Computed values

r²SCAN run on ZnHg2Te3 (I212121) finished: atomic volume = 29.7 Å^3/atom
r²SCAN run on Pb3ZnSnTe5 (R3m) finished: atomic volume = 31.9 Å^3/atom
vdW-DF2 run on monoclinic TaGaOCl4 (C2) finished: atomic volume = 24.9 Å^3/atom
HSE06 run on tetragonal MnFeAgAl3 (I4/mmm) (remark: doubtful) finished: atomic volume = 14.7 Å^3/atom
LDA run on Sc2SeP (R-3m) finished: atomic volume = 18.4 Å^3/atom
PBEsol run on NaLi2Zr3Rh3Sn3 (Imm2) finished: atomic volume = 16.8 Å^3/atom
PBEsol run on monoclinic TiNb5N3 (Cm) finished: atomic volume = 13.0 Å^3/atom
PBEsol run on tetragonal Sc2O (P4/nmm) finished: atomic volume = 14.8 Å^3/atom
EAM (force field) run on beta1-Cu3Al, -1% uniaxial strain along [001] finished: atomic volume = 13.2 Å^3/atom
HISS+SOC run on rhombohedral CdZn4Se2Te3 (R3m), -1% uniaxial strain along [1-100] finished: atomic volume = 27.1 Å^3/atom
HSE06 run on cubic Ba2LuPO6 (Fm-3m) finished: atomic volume = 12.5 Å^3/atom
BEEF-vdW run on monoclinic Ba2Ag5LaSe5S (Cm) finished: atomic volume = 27.4 Å^3/atom
r²SCAN run on cubic TaMnCoGa (F-43m) finished: atomic volume = 12.8 Å^3/atom
rVV10 run on hexagonal HfWSe2Te2 (P-6m2) finished: atomic volume = 25.7 Å^3/atom
PBEsol run on WAlS4 (C2/m) finished: atomic volume = 17.7 Å^3/atom
LDA run on monoclinic PbAg2SiSTe3 (Cm) finished: atomic volume = 27.3 Å^3/atom
PET-OMat-S (machine-learned potential) run on Mn4Al3GaGe4 (I4mm) finished: atomic volume = 14.9 Å^3/atom
HSE06 run on trigonal Mg2HgZn3Te6 (P3m1) finished: atomic volume = 31.6 Å^3/atom
r²SCAN run on AgHg2InSe4 (I-42m), -2% biaxial strain in the (001) plane finished: atomic volume = 28.5 Å^3/atom
PET-OMAD-S (machine-learned potential) run on alpha-quartz germanium dioxide (P3_121), +3% biaxial strain in the (0001) plane finished: atomic volume = 14.2 Å^3/atom; vs observed: unstrained GeO2 (P3221): volume = 13.53 Å³/atom (diffraction)
PBEsol run on monoclinic Y5InN6 (P2/m), +2.4% biaxial strain in the (010) plane finished: atomic volume = 14.5 Å^3/atom
vdW-DF2 run on monoclinic Sn2TiTe6 (C2/m) finished: atomic volume = 35.5 Å^3/atom
PBEsol run on trigonal Ca3Se2Te (P-3m1), at 1 GPa finished: atomic volume = 26.7 Å^3/atom
TM run on B1 yttrium nitride, +1.5% uniaxial strain along [001] finished: atomic volume = 14.7 Å^3/atom; vs observed: unstrained YN (Fm-3m): volume = 14.50 Å³/atom (diffraction)
SevenNet-l3i5 (machine-learned potential) run on trigonal Ge2Sn4Se5Te (P3m1), -0.5% biaxial strain in the (11-20) plane finished: atomic volume = 27.4 Å^3/atom
PBEsol run on orthorhombic tin (Sn) (Pbam) finished: atomic volume = 36.3 Å^3/atom; vs observed: Sn (I41/amd): volume = 27.05 Å³/atom (diffraction)
PET-OMat-S (machine-learned potential) run on LiNiBr4 (I-4) finished: atomic volume = 32.6 Å^3/atom
r²SCAN run on tetragonal Fr2RhF5 (P4/mmm), -2% biaxial strain in the (001) plane finished: atomic volume = 22.4 Å^3/atom
PBEsol run on rhombohedral RbYSSe (R3m) finished: atomic volume = 27.9 Å^3/atom
HISS run on trigonal CdHgSSe (P3m1) finished: atomic volume = 26.9 Å^3/atom
PBEsol run on wurtzite zinc selenide, +3% uniaxial strain along [1-100] finished: atomic volume = 22.6 Å^3/atom; vs observed: unstrained ZnSe (P63mc): volume = 22.39 Å³/atom (diffraction)
r²SCAN run on YRh2Zn3 (P6/mmm) finished: atomic volume = 16.5 Å^3/atom